When Mg4ZnGa (space group P4/mmm) is calculated with GGA-PBEsol, the mean atomic volume is 19.5 A^3/atom.

We ran optB86b-vdW on SnGeSTe (space group Pm) (-0.5% biaxial strain in the (100) plane) and found that its mean atomic volume is 27.7 A^3/atom.

We ran SevenNet-l3i5+D3(BJ) (machine-learned potential) on Zn2Al2Se5 (space group P-3m1) and found that its mean atomic volume is 22.2 A^3/atom.

When V2WTi (space group Fm-3m) (at a pressure of 3 GPa) is calculated with HSE, the mean atomic volume is 14.3 A^3/atom.

We ran GGA-PBEsol on HgMg3STe3 (space group Amm2) and found that its mean atomic volume is 30.8 A^3/atom.

When CsBr3 (space group P-1) is calculated with PET-OMAD-S (machine-learned potential), the mean atomic volume is 44.8 A^3/atom.

We ran LDA on CdO (space group R3m) and found that its mean atomic volume is 15.4 A^3/atom. When CdO (Fm-3m) is measured, the volume is 12.95 Å³/atom (diffraction).

When MgTi5 (space group P-6m2) is calculated with EAM (force field), the mean atomic volume is 18.6 A^3/atom.

When SrGa2S4 (space group I422) is calculated with optB88-vdW, the mean atomic volume is 23.9 A^3/atom.

We ran PET-OMAD-S (machine-learned potential) on MgYNO (space group P4/mmm) and found that its mean atomic volume is 12.5 A^3/atom.

We ran r²SCAN on MgZr3 (space group I4/mmm) and found that its mean atomic volume is 22.5 A^3/atom.

We ran GGA-PBEsol on SrBi2ZrO6 (space group R3) (at 8 GPa) and found that its mean atomic volume is 14.3 A^3/atom.

When LaRh2B2C (space group I4/mmm) is calculated with r²SCAN-L, the mean atomic volume is 13.1 A^3/atom.

We ran r²SCAN on Mo4SnGeC2 (space group P-6m2) and found that its mean atomic volume is 14.0 A^3/atom.

When Cd6S2Te3Se (space group Cm) is calculated with PET-MAD-S 1.6 (machine-learned potential), the mean atomic volume is 30.7 A^3/atom.

When ZnCdSe2 (space group P3m1) ((1+1) SL) is calculated with Stillinger-Weber (force field), the mean atomic volume is 25.1 A^3/atom.

We ran rVV10 on InSiTe3 (space group C2/m) and found that its mean atomic volume is 32.7 A^3/atom.

We ran LDA on InAlSb2 (space group P-4m2) and found that its mean atomic volume is 30.9 A^3/atom.

We ran LDA on ZnSiP2 (space group P-4m2) and found that its mean atomic volume is 18.3 A^3/atom.

We ran r²SCAN on RbKBaSrI6 (space group R3) and found that its mean atomic volume is 51.9 A^3/atom.

We ran rMS-RPBEl on La6LuScO2 (space group Fm-3m) and found that its mean atomic volume is 27.1 A^3/atom.

When MgZnSiS4 (space group Imma) is calculated with GGA-PBEsol, the mean atomic volume is 18.0 A^3/atom.

We ran PET-OMAD-S (machine-learned potential) on HfTiN2O (space group I4mm) (+0.8% biaxial strain in the (110) plane) and found that its mean atomic volume is 15.6 A^3/atom.

When Heusler ScCo2Sn is calculated with OFR2, the mean atomic volume is 14.4 A^3/atom. Experiment gives ScCo2Sn (Fm-3m) a volume of 14.81 Å³/atom (diffraction).

We ran HSEsol+SOC on Ta2CB (space group P-3m1) and found that its mean atomic volume is 12.1 A^3/atom.

When D022 TiAl3 (space group I4/mmm) is calculated with r²SCAN, the mean atomic volume is 15.6 A^3/atom.

We ran N12 on ZnHg3Se4 (space group Amm2) and found that its mean atomic volume is 27.7 A^3/atom.

We ran rMS-RPBEl on La3Au3BiSbPH3 (space group R3) and found that its mean atomic volume is 20.1 A^3/atom.

When monoclinic HfMo2O8 (space group C2/c) (uniaxially strained by +1.5% along [100]) is calculated with GGA-PBEsol, the mean atomic volume is 12.8 A^3/atom.

When K2HgPbO4 (space group P2/m) is calculated with SevenNet-l3i5 (machine-learned potential), the mean atomic volume is 16.9 A^3/atom.

When Sr2CaInO (space group P4/mmm) is calculated with WC, the mean atomic volume is 25.6 A^3/atom.

We ran optB88-vdW on AgPtCuAl (space group Pmmm) and found that its mean atomic volume is 15.0 A^3/atom.